Calculated properties

formula & space group & method & remark & result & expt. \\
\hline
PbSnS$_{2}$ & Amm2 & r²SCAN+rVV10 & - & V/N 24.7 Å3/atom & - \\
Al$_{3}$PAs$_{2}$ & I$\bar{4}$m2 & PET-OMat-S (machine-learned potential) & without LO-TO splitting & highest phonon wavenumber at q = 0 (without LO–TO splitting) 418 1/cm & - \\
ZrS2 & R-3m & LDA (VWN) & - & theoretical bandgap energy 0.68 eV & ZrS2 (P-3m1): band gap = 1.78 eV (single crystal, optical absorption) \\
ordered BaSn$_{0.25}$Ge$_{0.75}$O$_{3}$ & P1 & r²SCAN+D3(BJ)-ATM & doubtful: it includes the strain energy of another functional's geometry & ΔE$_{f}$ -2.45 eV per atom & - \\
monoclinic GaTe & - & rVV10 & without LO-TO splitting & highest phonon wavenumber at q = 0 (without LO–TO splitting) 261 1/cm & highest zone-centre phonon = 283.8 cm⁻¹ (monoclinic, angle-resolved polarized Raman) \\
BaLa$_{2}$Co & R3m & PBEsol & - & V/N 34.6 Å3/atom & - \\
Ga3AlPAs3 & Amm2 & r²SCAN & - & V/N 22.1 Å3/atom & - \\
kappa-Co$_{3}$AlC & - & PBEsol+DMFT & - & long-time d-shell moment in the paramagnet (maximum over sites) 0.208 μB; maximum instantaneous local moment of a d shell 1.418 μB; quasi-particle mass in units of the bare band mass 1.555 & - \\